Relaxed structures from a DFT study of S on F's site in AlF3 (R-3c)

They can include metastable forms and reference structures, such as a clean host or a free molecule. Learned potentials proposed many of the starting structures, and made any amorphous part.

A periodic cell (38 Al, 113 F and 1 S atoms, charge +2, atomic moments summing to 0.8 μB), relaxed in r2SCAN:
152
Lattice="0 0 -12.4844 7.326 9.8692 4.1615 12.21 -1.4099 -4.1615" pbc="T T T"
F 12.519 0.031 -15.567
Al 12.133 1.521 -14.542
F 6.332 0.38 -13.576
F 8.726 1.117 -13.559
F 11.615 2.949 -13.573
F 11.139 0.378 -13.535
F 13.47 1.38 -13.427
Al 4.953 -0.023 -12.549
Al 9.704 0.027 -12.54
Al 12.18 4.249 -12.494
F 10.686 -1.085 -11.478
F 8.315 -0.311 -11.455
F 5.267 1.41 -11.464
F 10.173 1.395 -11.455
F 8.345 3.166 -11.485
F 5.945 3.933 -11.467
F 15.666 3.951 -11.483
F 13.209 3.144 -11.416
F 10.785 3.901 -11.416
F 12.665 5.615 -11.435
F 15.65 7.362 -11.447
F 18.095 8.092 -11.445
Al 4.945 2.885 -10.484
Al 14.683 2.95 -10.456
Al 9.766 2.795 -10.43
Al 12.244 7.007 -10.399
Al 17.077 7.036 -10.402
S 2.408 0.991 -10.035
F 13.762 1.408 -9.434
F 3.859 1.529 -9.389
F 8.738 1.75 -9.367
F 6.249 2.424 -9.366
F 11.249 2.412 -9.402
F 9.338 4.185 -9.387
F 16.083 5.937 -9.371
F 6.339 5.971 -9.39
F 11.219 5.953 -9.358
F 8.79 6.702 -9.389
F 13.673 6.694 -9.364
F 11.852 8.451 -9.43
F 16.626 8.462 -9.391
F 11.717 -0.061 -9.296
F 6.888 -0.022 -9.348
F 4.476 4.187 -9.349
F 14.18 4.194 -9.324
Al 9.764 5.572 -8.364
Al 4.91 5.663 -8.362
Al 7.31 1.391 -8.323
Al 12.14 1.361 -8.266
Al 14.661 5.644 -8.3
F 12.68 2.788 -7.351
F 10.877 9.299 -7.413
F 8.294 0.33 -7.267
F 13.208 0.316 -7.261
F 5.832 1.049 -7.262
F 7.683 2.803 -7.287
F 10.779 4.493 -7.332
F 5.869 4.589 -7.287
F 15.663 4.57 -7.268
F 8.319 5.267 -7.328
F 13.212 5.301 -7.295
F 10.176 6.925 -7.258
F 15.11 7.05 -7.281
F 5.322 7.054 -7.296
F 13.277 8.808 -7.322
F 10.728 1.092 -7.25
F 8.385 8.885 -7.211
F 3.4 0.222 -7.148
F 0.94 1.118 -7.15
F 2.947 2.821 -7.148
Al 4.962 -0.134 -6.269
Al 2.428 1.398 -6.254
Al 7.299 4.236 -6.261
Al 12.207 4.208 -6.279
Al 9.839 8.34 -6.302
Al 19.356 8.454 -6.269
Al 9.724 0.003 -6.213
Al 14.676 8.457 -6.247
F 4.084 1.445 -5.271
F 11.762 5.63 -5.25
F 6.311 -0.283 -5.166
F 11.172 -0.337 -5.196
F 1.657 -0.029 -5.245
F 9.307 1.422 -5.204
F 14.243 1.419 -5.185
F 6.211 3.156 -5.245
F 11.188 3.15 -5.243
F 8.722 3.894 -5.233
F 13.639 3.892 -5.247
F 6.929 5.666 -5.213
F 16.668 5.669 -5.181
F 13.65 7.366 -5.237
F 8.764 7.533 -5.151
F 6.301 8.14 -5.182
F 11.215 8.137 -5.197
F 16.111 8.136 -5.201
F 3.822 3.967 -5.146
F 18.566 7.372 -5.143
Al 9.75 2.852 -4.189
Al 14.628 2.853 -4.161
Al 12.235 6.994 -4.201
Al 7.31 7.074 -4.152
Al 12.175 -1.388 -4.149
Al 4.856 2.914 -4.111
Al 17.072 7.056 -4.117
F 5.842 1.74 -3.202
F 8.291 2.529 -3.171
F 13.166 2.516 -3.175
F 10.181 4.276 -3.161
F 10.797 6.737 -3.151
F 2.882 0 -3.086
F 7.74 0.013 -3.136
F 10.723 1.789 -3.137
F 3.427 2.495 -3.11
F 15.06 4.244 -3.125
F 5.325 4.268 -3.091
F 13.208 5.935 -3.142
F 8.348 6.036 -3.132
F 5.889 6.743 -3.108
F 15.633 6.725 -3.111
F 12.694 8.396 -3.144
F 7.738 8.507 -3.075
F 17.497 8.473 -3.1
Al 7.317 1.452 -2.138
Al 14.632 5.638 -2.075
Al 9.788 5.684 -2.104
Al 2.439 1.414 -2.029
Al 4.882 5.678 -2.048
F 6.89 2.866 -1.095
F 8.783 4.624 -1.067
F 16.089 5.297 -1.067
F 14.204 7.064 -1.055
F 9.35 7.173 -1.098
F 1.424 0.366 -0.991
F 3.882 1.06 -1.031
F 3.874 4.593 -1.026
F 13.626 4.563 -1.033
F 6.33 5.347 -1.039
F 11.193 5.4 -1.016
F 11.287 8.777 -0.964
F 16.062 8.788 -1.029
Al 7.366 4.263 -0.042
Al 14.655 8.446 0.021
Al 9.841 8.431 0.065
F 7.786 5.675 1.01
F 13.217 8.097 1.023
F 8.34 8.175 0.992
F 3.481 3.219 1.053
F 10.78 7.33 1.066
F 5.896 7.41 1.069
Al 7.351 7.061 2.068
F 6.96 8.455 3.143

A periodic cell (16 Al, 47 F and 1 S atoms, charge +3), relaxed in HSE06 with forces of up to 0.10 eV/Å left:
64
Lattice="-4.884 -8.4593 0 -9.768 0 0 -4.884 -2.8198 -8.323" pbc="T T T"
F -14.24 -9.857 -7.387
F -11.296 -8.191 -7.411
F -8.78 -7.429 -7.371
F -13.601 -7.284 -7.373
F -11.668 -5.74 -7.41
F -16.005 -8.051 -7.294
F -6.941 -5.642 -7.308
F -13.6 -3.878 -7.329
F -8.766 -3.889 -7.301
F -6.323 -3.191 -7.303
F -9.427 -9.886 -7.234
F -11.184 -3.229 -7.226
Al -14.534 -8.356 -6.374
Al -9.938 -8.399 -6.354
Al -12.171 -4.467 -6.382
Al -7.343 -4.243 -6.226
S -17.173 -10.056 -6.005
F -15.777 -9.632 -5.298
F -8.282 -8.888 -5.264
F -13.273 -8.834 -5.27
F -10.202 -7.05 -5.284
F -13.231 -5.245 -5.262
F -10.806 -9.468 -5.217
F -15.024 -7.081 -5.22
F -8.371 -5.326 -5.241
F -10.86 -4.578 -5.197
F -5.894 -4.583 -5.237
F -7.769 -2.817 -5.237
Al -12.268 -9.865 -4.205
Al -9.773 -5.69 -4.195
Al -14.64 -5.619 -4.201
F -8.73 -6.811 -3.186
F -6.303 -5.918 -3.17
F -9.296 -4.31 -3.169
F -4.431 -4.162 -3.184
F -6.411 -2.496 -3.171
F -8.859 -1.76 -3.173
F -11.884 -8.486 -3.138
F -13.637 -6.643 -3.138
F -11.159 -6.042 -3.134
F -6.806 -8.479 -3.027
F -11.261 -2.588 -3.045
F -3.938 -1.679 -3.042
Al -7.279 -6.955 -2.179
Al -9.704 -2.946 -2.175
Al -5.03 -2.835 -2.178
Al -12.228 -7.059 -2.11
Al -2.455 -1.438 -2.138
F -8.218 -8.466 -1.157
F -3.247 -2.889 -1.156
F -13.318 -8.103 -1.06
F -10.786 -7.497 -1.067
F -7.867 -5.669 -1.12
F -12.578 -5.596 -1.071
F -5.854 -3.995 -1.133
F -8.3 -3.092 -1.108
F -10.546 -1.377 -1.149
F -5.961 -7.319 -1.005
F -10.697 -3.888 -1.021
F -5.366 -1.509 -1.001
Al -7.328 -4.265 -0.151
Al -4.944 -8.434 -0.014
Al -12.159 -4.234 -0.007
Al -4.898 -0.06 -0.02

A periodic cell (16 Al, 47 F and 1 S atoms, charge +2, net moment 1 μB), relaxed in HSE06:
64
Lattice="-4.884 -8.4593 0 -9.768 0 0 -4.884 -2.8198 -8.323" pbc="T T T"
F -13.568 -4.053 -7.46
F -11.077 -8.198 -7.369
F -14.245 -9.871 -7.291
F -16.022 -8.071 -7.313
F -11.595 -5.765 -7.342
F -6.946 -5.638 -7.325
F -8.728 -3.845 -7.297
F -11.213 -3.185 -7.251
F -6.197 -3.226 -7.269
F -8.712 -7.483 -7.24
F -13.535 -7.398 -7.222
F -9.058 -10.176 -6.833
Al -12.095 -4.432 -6.389
Al -14.637 -8.461 -6.265
Al -7.346 -4.252 -6.248
Al -9.817 -8.233 -6.126
S -4.061 -2.692 -5.457
F -15.793 -9.537 -5.283
F -13.232 -5.259 -5.29
F -10.816 -9.358 -5.203
F -13.286 -8.856 -5.171
F -15.053 -7.098 -5.162
F -10.32 -6.889 -5.192
F -8.421 -5.277 -5.249
F -5.965 -4.708 -5.202
F -7.648 -2.811 -5.215
F -10.868 -4.476 -5.132
F -8.382 -8.666 -5.045
Al -14.664 -5.676 -4.152
Al -12.232 -9.855 -4.142
Al -9.767 -5.582 -4.111
Al -7.223 -9.663 -4.018
F -4.418 -4.135 -3.273
F -11.187 -2.502 -3.251
F -8.699 -6.698 -3.164
F -6.243 -2.403 -3.154
F -11.837 -8.439 -3.103
F -13.597 -6.645 -3.125
F -11.154 -5.946 -3.052
F -9.266 -4.221 -3.133
F -8.745 -1.778 -3.098
F -3.767 -1.713 -3.075
F -6.721 -8.365 -3.023
F -6.256 -5.937 -3.019
Al -12.197 -7.031 -2.067
Al -9.758 -2.88 -2.119
Al -4.883 -2.821 -2.07
Al -7.317 -6.994 -2.033
F -5.922 -3.949 -1.154
F -10.307 -1.475 -1.162
F -8.331 -8.118 -1.076
F -10.802 -3.912 -1.115
F -13.277 -8.087 -1.01
F -10.804 -7.426 -1.018
F -12.643 -5.67 -0.997
F -7.821 -5.656 -1.018
F -8.359 -3.174 -1.004
F -3.488 -3.225 -1.046
F -5.288 -1.433 -1.015
F -5.89 -7.352 -0.897
Al -9.816 -0.178 -0.159
Al -7.303 -4.289 -0.05
Al -9.751 -8.452 -0.013
Al -12.188 -4.24 -0.023

A periodic cell (16 Al, 47 F and 1 S atoms, charge +3), relaxed in DD-RSH-CAM with forces of up to 0.17 eV/Å left:
64
Lattice="-4.884 -8.4593 0 -9.768 0 0 -4.884 -2.8198 -8.323" pbc="T T T"
Al -17.032 -7.053 -8.317
F -14.354 -9.842 -7.413
F -11.244 -8.109 -7.44
F -8.741 -7.522 -7.401
F -13.566 -7.385 -7.409
F -11.783 -5.738 -7.432
F -13.538 -3.811 -7.385
F -7.054 -5.651 -7.287
F -8.704 -3.779 -7.285
F -6.25 -3.294 -7.286
F -9.499 -9.901 -7.215
F -15.988 -7.969 -7.247
F -11.126 -3.294 -7.208
Al -14.529 -8.356 -6.384
Al -9.941 -8.402 -6.379
Al -12.174 -4.46 -6.404
Al -7.339 -4.243 -6.22
S -17.172 -10.055 -6
F -15.841 -9.566 -5.322
F -13.342 -8.952 -5.292
F -8.313 -8.963 -5.29
F -10.063 -7.059 -5.31
F -13.294 -5.101 -5.284
F -10.875 -9.358 -5.23
F -14.881 -7.069 -5.227
F -8.423 -5.214 -5.226
F -10.913 -4.703 -5.213
F -5.96 -4.688 -5.219
F -7.64 -2.82 -5.224
Al -12.281 -9.861 -4.206
Al -9.765 -5.707 -4.203
Al -14.622 -5.603 -4.202
F -8.651 -6.743 -3.204
F -13.55 -6.513 -3.151
F -6.211 -6.028 -3.155
F -9.433 -4.332 -3.15
F -4.528 -4.13 -3.19
F -6.361 -2.368 -3.154
F -8.836 -1.861 -3.189
F -12.027 -8.479 -3.149
F -11.086 -6.175 -3.146
F -6.841 -8.499 -2.979
F -11.259 -2.554 -2.996
F -3.911 -1.692 -2.986
Al -7.256 -6.972 -2.176
Al -9.731 -2.955 -2.17
Al -5.028 -2.808 -2.169
Al -12.223 -7.058 -2.111
Al -2.453 -1.439 -2.083
F -8.241 -8.46 -1.159
F -5.9 -3.92 -1.152
F -3.231 -2.9 -1.158
F -10.535 -1.358 -1.156
F -13.385 -7.996 -1.075
F -10.837 -7.606 -1.075
F -7.781 -5.668 -1.147
F -12.446 -5.588 -1.078
F -8.344 -3.169 -1.133
F -6.019 -7.379 -0.959
F -10.714 -3.815 -0.971
F -5.287 -1.532 -0.956
Al -7.333 -4.264 -0.175
Al -4.943 -8.428 -0.008
Al -4.903 -0.071 -0.01

A periodic cell (16 Al, 47 F and 1 S atoms, charge +2, net moment 1 μB), relaxed in DD-RSH-CAM:
64
Lattice="-4.884 -8.4593 0 -9.768 0 0 -4.884 -2.8198 -8.323" pbc="T T T"
F -13.502 -3.976 -7.508
F -11.006 -8.117 -7.387
F -14.383 -9.858 -7.309
F -15.945 -7.938 -7.306
F -11.693 -5.783 -7.325
F -7.087 -5.636 -7.322
F -8.646 -3.711 -7.293
F -6.121 -3.349 -7.284
F -8.634 -7.61 -7.224
F -13.464 -7.512 -7.2
F -11.147 -3.282 -7.237
F -9.155 -10.176 -6.795
Al -12.116 -4.441 -6.4
Al -14.638 -8.466 -6.257
Al -7.333 -4.246 -6.25
Al -9.802 -8.233 -6.128
S -4.127 -2.674 -5.465
F -15.87 -9.436 -5.292
F -13.3 -5.173 -5.313
F -10.87 -9.251 -5.205
F -13.361 -9 -5.172
F -10.198 -6.86 -5.235
F -8.48 -5.134 -5.245
F -6.01 -4.813 -5.212
F -7.484 -2.812 -5.216
F -14.927 -7.113 -5.137
F -10.948 -4.553 -5.114
F -8.451 -8.731 -4.994
Al -12.216 -9.858 -4.147
Al -14.664 -5.676 -4.149
Al -9.767 -5.577 -4.121
Al -7.229 -9.646 -4.002
F -4.533 -4.14 -3.267
F -11.105 -2.411 -3.282
F -8.63 -6.607 -3.194
F -6.155 -2.275 -3.152
F -11.97 -8.434 -3.121
F -13.528 -6.523 -3.124
F -11.083 -6.066 -3.061
F -9.386 -4.243 -3.105
F -8.646 -1.915 -3.094
F -3.685 -1.82 -3.052
F -6.814 -8.368 -2.996
F -6.197 -6.028 -3.011
Al -12.194 -7.034 -2.074
Al -9.755 -2.88 -2.121
Al -4.88 -2.825 -2.063
Al -7.32 -6.986 -2.032
F -6.002 -3.844 -1.161
F -10.197 -1.445 -1.218
F -8.407 -8.014 -1.091
F -10.879 -3.785 -1.119
F -13.345 -7.979 -1.025
F -10.875 -7.562 -1.031
F -12.49 -5.673 -0.996
F -7.728 -5.647 -1.027
F -3.562 -3.352 -1.034
F -8.44 -3.265 -0.968
F -5.161 -1.452 -0.988
F -5.962 -7.442 -0.881
Al -9.803 -0.184 -0.176
Al -9.753 -8.454 -0.011
Al -7.307 -4.294 -0.044
Al -12.187 -4.243 -0.017

A periodic cell (16 Al and 48 F atoms), relaxed in DD-RSH-CAM with forces of up to 0.17 eV/Å left:
64
Lattice="-4.884 -8.4593 0 -9.768 0 0 -4.884 -2.8198 -8.323" pbc="T T T"
Al -9.804 -11.199 -8.268
Al -17.007 -7.065 -8.266
Al -12.214 -7.051 -8.258
Al -9.828 -2.892 -8.266
F -14.204 -9.879 -7.506
F -8.77 -7.362 -7.51
F -13.666 -3.913 -7.506
F -9.441 -9.837 -7.28
F -16.012 -8.067 -7.28
F -11.138 -8.04 -7.289
F -13.61 -7.486 -7.292
F -11.893 -5.624 -7.291
F -6.979 -5.633 -7.258
F -8.718 -3.838 -7.261
F -11.191 -3.253 -7.279
F -6.295 -3.23 -7.264
Al -14.649 -8.541 -6.225
Al -9.704 -8.416 -6.225
Al -12.285 -4.198 -6.226
Al -7.329 -4.231 -6.205
F -15.446 -9.665 -5.331
F -13.161 -8.84 -5.276
F -8.336 -8.546 -5.34
F -10.185 -6.974 -5.275
F -13.289 -5.338 -5.275
F -12.867 -2.945 -5.334
F -10.788 -9.418 -5.164
F -14.978 -7.1 -5.167
F -8.393 -5.211 -5.189
F -5.944 -4.66 -5.193
F -10.873 -4.632 -5.166
F -7.648 -2.815 -5.195
Al -12.221 -9.83 -4.213
Al -14.618 -5.655 -4.213
Al -9.802 -5.666 -4.211
F -11.957 -8.474 -3.102
F -8.684 -6.656 -3.108
F -13.574 -6.562 -3.103
F -11.111 -6.117 -3.104
F -6.228 -5.995 -3.122
F -9.41 -4.303 -3.118
F -4.552 -4.191 -3.109
F -6.357 -2.396 -3.12
F -8.755 -1.845 -3.113
F -6.846 -8.433 -2.976
F -11.211 -2.552 -2.977
F -3.941 -1.708 -2.977
Al -2.447 -1.413 -2.18
Al -12.213 -7.051 -2.083
Al -7.268 -6.938 -2.125
Al -9.705 -2.927 -2.123
Al -5.02 -2.827 -2.125
F -8.228 -8.478 -1.158
F -3.204 -2.878 -1.16
F -10.547 -1.333 -1.158
F -13.367 -7.992 -1.079
F -10.819 -7.579 -1.08
F -12.45 -5.577 -1.082
F -5.999 -7.371 -0.957
F -7.698 -5.638 -1.04
F -10.713 -3.813 -0.954
F -5.927 -3.849 -1.039
F -8.362 -3.208 -1.041
F -5.279 -1.51 -0.957

A periodic cell (16 Al, 47 F and 1 S atoms, charge +3), relaxed in r2SCAN with forces of up to 0.11 eV/Å left:
64
Lattice="-4.884 -8.4593 0 -9.768 0 0 -4.884 -2.8198 -8.323" pbc="T T T"
F -14.241 -9.859 -7.386
F -11.306 -8.206 -7.417
F -8.777 -7.416 -7.364
F -13.613 -7.279 -7.376
F -11.665 -5.751 -7.409
F -16.011 -8.053 -7.293
F -6.914 -5.634 -7.311
F -13.604 -3.876 -7.323
F -8.77 -3.907 -7.304
F -6.331 -3.174 -7.297
F -9.417 -9.876 -7.241
F -11.198 -3.23 -7.238
Al -14.537 -8.359 -6.37
Al -9.942 -8.396 -6.357
Al -12.168 -4.474 -6.382
Al -7.344 -4.243 -6.226
S -17.164 -10.058 -5.987
F -15.741 -9.633 -5.283
F -8.28 -8.863 -5.254
F -13.258 -8.817 -5.275
F -10.217 -7.048 -5.282
F -13.221 -5.254 -5.251
F -8.362 -5.349 -5.251
F -10.803 -9.484 -5.225
F -15.035 -7.075 -5.222
F -10.846 -4.575 -5.203
F -5.887 -4.569 -5.238
F -7.791 -2.817 -5.239
Al -12.27 -9.865 -4.208
Al -9.77 -5.691 -4.198
Al -14.639 -5.618 -4.2
F -8.738 -6.827 -3.191
F -6.314 -5.906 -3.18
F -9.277 -4.314 -3.174
F -4.422 -4.167 -3.177
F -6.425 -2.509 -3.175
F -8.863 -1.74 -3.169
F -11.868 -8.488 -3.138
F -13.646 -6.656 -3.136
F -11.165 -6.035 -3.137
F -6.8 -8.479 -3.023
F -11.263 -2.59 -3.044
F -3.944 -1.677 -3.037
Al -7.278 -6.95 -2.184
Al -9.701 -2.95 -2.185
Al -5.04 -2.838 -2.181
Al -12.228 -7.059 -2.111
Al -2.454 -1.438 -2.126
F -8.214 -8.473 -1.149
F -13.318 -8.107 -1.064
F -10.784 -7.488 -1.065
F -7.883 -5.669 -1.125
F -12.59 -5.599 -1.067
F -5.85 -4.005 -1.128
F -8.296 -3.082 -1.11
F -3.24 -2.882 -1.147
F -10.557 -1.375 -1.143
F -5.962 -7.309 -1.004
F -10.691 -3.901 -1.033
F -5.371 -1.513 -1.002
Al -7.334 -4.268 -0.152
Al -4.946 -8.434 -0.013
Al -12.157 -4.228 -0.01
Al -4.9 -0.063 -0.018

A periodic cell (16 Al, 47 F and 1 S atoms, charge +2, atomic moments summing to 0.7 μB), relaxed in r2SCAN with forces of up to 0.12 eV/Å left:
64
Lattice="-4.884 -8.4593 0 -9.768 0 0 -4.884 -2.8198 -8.323" pbc="T T T"
F -13.574 -4.055 -7.453
F -11.077 -8.193 -7.372
F -14.235 -9.867 -7.297
F -16.026 -8.078 -7.321
F -11.582 -5.761 -7.34
F -6.933 -5.632 -7.333
F -8.735 -3.85 -7.297
F -11.213 -3.173 -7.254
F -6.194 -3.219 -7.26
F -8.706 -7.468 -7.23
F -13.538 -7.383 -7.214
F -9.024 -10.158 -6.838
Al -12.088 -4.426 -6.386
Al -14.641 -8.461 -6.267
Al -7.347 -4.253 -6.252
Al -9.815 -8.241 -6.127
S -4.046 -2.702 -5.437
F -15.785 -9.541 -5.288
F -13.229 -5.273 -5.286
F -8.425 -5.29 -5.261
F -10.823 -9.355 -5.205
F -13.288 -8.849 -5.169
F -15.073 -7.105 -5.159
F -10.332 -6.887 -5.199
F -5.957 -4.707 -5.211
F -7.649 -2.814 -5.214
F -10.86 -4.472 -5.122
F -8.384 -8.667 -5.034
Al -14.672 -5.684 -4.155
Al -12.233 -9.853 -4.144
Al -9.768 -5.587 -4.112
Al -7.213 -9.661 -4.017
F -4.405 -4.133 -3.283
F -11.182 -2.513 -3.252
F -8.707 -6.718 -3.169
F -6.237 -2.409 -3.165
F -11.831 -8.436 -3.109
F -13.608 -6.653 -3.123
F -9.25 -4.234 -3.121
F -8.744 -1.779 -3.095
F -3.763 -1.712 -3.067
F -6.703 -8.366 -3.017
F -11.161 -5.934 -3.045
F -6.275 -5.931 -3.034
Al -12.2 -7.031 -2.066
Al -9.759 -2.883 -2.119
Al -4.886 -2.819 -2.068
Al -7.319 -6.994 -2.033
F -5.921 -3.952 -1.153
F -10.322 -1.472 -1.167
F -8.323 -8.129 -1.074
F -10.805 -3.92 -1.117
F -13.276 -8.1 -1.022
F -10.801 -7.417 -1.023
F -12.661 -5.67 -0.996
F -7.834 -5.651 -1.021
F -8.363 -3.16 -0.991
F -3.487 -3.216 -1.044
F -5.304 -1.434 -1.012
F -5.89 -7.347 -0.903
Al -9.819 -0.176 -0.158
Al -9.754 -8.451 -0.014
Al -7.304 -4.287 -0.046
Al -12.191 -4.241 -0.022
